1. N₂TiW (P6̄m2): GGA-PBEsol (remark: doubtful: the average over energy may be far from the value at the Fermi level itself, and can even change the other way) N(E) within ~0.2 eV of EF 0.466 states/eV per atom
2. As₂Ta (I4/mmm): r2SCAN+rVV10 N(E) within ~0.2 eV of EF 0.419 states/eV per atom
3. CN₃Nb₂Ti₂ (Cmmm), -1.5% uniaxial strain along [001]: TPSS N(E) within ~0.2 eV of EF 0.406 states/eV per atom, strain energy Es 2.867 meV per atom, σ_uniaxial (tensile > 0) -5.258 GPa
4. NbPtYZn (Pm): revPBE N(E) within ~0.2 eV of EF 0.896 states/eV per atom, Fermi-surface average of vF 2.477 10⁵ m/s
5. AuCu3-type In₃Y: GGA-PBEsol N(E) within ~0.2 eV of EF 0.470 states/eV per atom, Voigt–Reuss–Hill shear modulus 30.41 GPa, polycrystalline Young's modulus (Hill) 78.52 GPa, elastic stiffness coefficient c11 100.5 GPa, elastic stiffness coefficient c12 43.75 GPa, elastic stiffness coefficient c44 31.85 GPa
6. GaMnNi₂ (Fm3̄m): GGA-PBEsol N(E) within ~0.2 eV of EF 0.679 states/eV per atom, Fermi-surface average of vF 4.213 10⁵ m/s, spin polarization around the Fermi energy -30.83 %, maximum spin magnetic moment on a single atom 3.190 μ_B; vs measured: ordered moment = 3.84 μB (L2_1 austenite, for Mn, neutron diffraction)
7. NbS₄Ti (P6̄m2), +1.12% shear strain between [11-20] and [1-100]: PBE+D3(BJ) N(E) within ~0.2 eV of EF 0.532 states/eV per atom, strain energy Es 0.430 meV per atom, shearing stress 0.655 GPa
8. rock-salt FeO, +4.5% uniaxial strain along [111]: r²SCAN N(E) within ~0.2 eV of EF 0.616 states/eV per atom, Fermi-surface average of vF 3.038 10⁵ m/s, spin polarization around the Fermi energy -99.97 %, maximum spin magnetic moment on a single atom 3.676 μ_B; vs measured: FeO (Fm-3m): ordered moment = 4.03 μB (for Fe, for the composition Fe₀.₉₉O, at 8 K, by neutron diffraction, on a powder)
9. HfNbSe₄ (P2/m), at 2 GPa: r2SCAN+rVV10 N(E) within ~0.2 eV of EF 0.393 states/eV per atom
10. Ba₂NbO₆Zr (P4/mmm): GGA-PBE N(E) within ~0.2 eV of EF 0.234 states/eV per atom, Voigt–Reuss–Hill shear modulus 89.15 GPa, polycrystalline Young's modulus (Hill) 225.1 GPa, Hill-averaged Poisson ratio 0.263, longitudinal acoustic velocity (polycrystalline average) 6.615 km/s, S-wave velocity of the polycrystalline material 3.753 km/s
11. Pt, at 5 GPa: AM05 N(E) within ~0.2 eV of EF 1.724 states/eV per atom, Fermi-surface average of vF 4.466 10⁵ m/s
12. AgIn (P3̄m1): GGA-PBE (remark: doubtful: the k-mesh, or the interpolation on it, may be too coarse) N(E) within ~0.2 eV of EF 0.312 states/eV per atom, Fermi-surface average of vF 9.610 10⁵ m/s
13. Ge₂Ni₂Th (P4/nmm): r²SCAN N(E) within ~0.2 eV of EF 0.451 states/eV per atom
14. Sn3Ge2 (P4/mbm), +1% uniaxial strain along [110]: AM05 N(E) within ~0.2 eV of EF 0.471 states/eV per atom
15. O₆RuSr₂Zr (Amm2), at 2 GPa: GGA-PBEsol (remark: doubtful) N(E) within ~0.2 eV of EF 0.411 states/eV per atom, maximum spin magnetic moment on a single atom 0.539 μ_B
16. GaSb2BBi4 (P3m1): SCAN N(E) within ~0.2 eV of EF 0.289 states/eV per atom
17. CaCuOSe (Cmcm): WC N(E) within ~0.2 eV of EF 0.401 states/eV per atom
18. S₂Se₂SnTi (C2/m), +1% uniaxial strain along [010]: PBE+D3(BJ) N(E) within ~0.2 eV of EF 0.279 states/eV per atom, strain energy Es 0.556 meV per atom, σ_uniaxial (tensile > 0) 0.868 GPa
19. O₄TiV (Cmmm), -0.8% biaxial strain in the (100) plane: GGA-PBE N(E) within ~0.2 eV of EF 0.448 states/eV per atom, spin polarization around the Fermi energy 98.34 %, maximum spin magnetic moment on a single atom 0.822 μ_B
20. CoMnNiPd (Pmmm), +1% biaxial strain in the (001) plane, other dimensions held: GGA-PBEsol N(E) within ~0.2 eV of EF 1.219 states/eV per atom, spin polarization around the Fermi energy -18.62 %, maximum spin magnetic moment on a single atom 3.218 μ_B, strain energy Es 2.329 meV per atom, average in-plane stress (σxx + σyy)/2 (tensile > 0) 3.476 GPa
21. C₄TaZr₃ (Pm3̄m): r²SCAN N(E) within ~0.2 eV of EF 0.192 states/eV per atom, polycrystalline Young's modulus (Hill) 469.3 GPa, elastic stiffness coefficient c11 537.9 GPa, elastic stiffness coefficient c12 117.0 GPa, elastic stiffness coefficient c44 187.2 GPa
22. CsCl-type MgPd (Pm3̄m): WC N(E) within ~0.2 eV of EF 0.429 states/eV per atom
23. FeSe (P63mc): rev-vdW-DF2 N(E) within ~0.2 eV of EF 0.795 states/eV per atom, Fermi-surface average of vF 2.614 10⁵ m/s, spin polarization around the Fermi energy -24.50 %, maximum spin magnetic moment on a single atom 1.308 μ_B, energy difference ΔE with respect to the P63/mmc phase 181.5 meV per atom
24. MgAl (R-3m): GGA-PBEsol N(E) within ~0.2 eV of EF 0.397 states/eV per atom, Fermi-surface average of vF 11.99 10⁵ m/s
25. ReSeTe, sheet: rVV10 N(E) within ~0.2 eV of EF 0.329 states/eV per atom
26. Cd₂RhW (Fm3̄m), on the lattice of MnRhCd2: LDA N(E) within ~0.2 eV of EF 1.968 states/eV per atom, Fermi-surface average of vF 1.549 10⁵ m/s
27. NbVO4 (Cmmm), +1.5% uniaxial strain along [001]: r²SCAN N(E) within ~0.2 eV of EF 0.273 states/eV per atom, spin polarization around the Fermi energy 92.54 %, maximum spin magnetic moment on a single atom 1.787 μ_B, strain energy Es 0.470 meV per atom, σ_uniaxial (tensile > 0) -1.846 GPa
28. Ag₃Sb (Pmmn): r²SCAN N(E) within ~0.2 eV of EF 0.179 states/eV per atom
29. Se₃TaTeW (P3m1): optB86b-vdW N(E) within ~0.2 eV of EF 0.601 states/eV per atom
30. RuAl5 (Amm2): GGA-PBEsol N(E) within ~0.2 eV of EF 0.377 states/eV per atom
31. ordered Si₀.₅Ge₀.₅ (P6₃/mmc): GGA-PBE N(E) within ~0.2 eV of EF 0.371 states/eV per atom, Fermi-surface average of vF 11.14 10⁵ m/s, Voigt–Reuss–Hill shear modulus 26.68 GPa, polycrystalline Young's modulus (Hill) 71.21 GPa, energy difference ΔE with respect to the P6̄m2 phase 314.3 meV per atom, Hill-averaged Poisson ratio 0.334
32. AuO₂ (Fmmm), started as Fmmm (form 1): r²SCAN N(E) within ~0.2 eV of EF 0.758 states/eV per atom, Fermi-surface average of vF 2.522 10⁵ m/s